Computed values

Nb₄Ta₃Mo₂ [P3̄m1] was studied in DFT-HSE06, where its mean atomic volume equals 17 Å3/atom.

HfTiSe₂Te₂ [Pm] was studied in rVV10, where its mean atomic volume equals 27 Å3/atom.

HgAu₅Cu₂ [I4/mmm] was studied in DFT-r2SCAN, where its mean atomic volume equals 17 Å3/atom.

CaAgAl₄ [F4̄3m] was studied in PET-OMAD-S (machine-learned potential), where its mean atomic volume equals 19 Å3/atom.

Within DFT-HSE06, AgCuZnSiSe₄ [I4̄] is found to have a mean atomic volume of 23 Å3/atom.

Within DFT-r2SCAN, BaPbIn₂N₂ [Imma] is found to have a mean atomic volume of 22 Å3/atom.

As measured, unstrained In2Ge2O7 (C2/m) has a volume of 12.54 Å³/atom (diffraction). Within vdW-DF, thortveitite-type In2Ge2O7 [C2/m] (+1.5% biaxial strain in the (001) plane) is found to have a mean atomic volume of 14 Å3/atom.

Within DFT-r2SCAN, Na4Hg4TeSe3 [Cm] is found to have a mean atomic volume of 30 Å3/atom.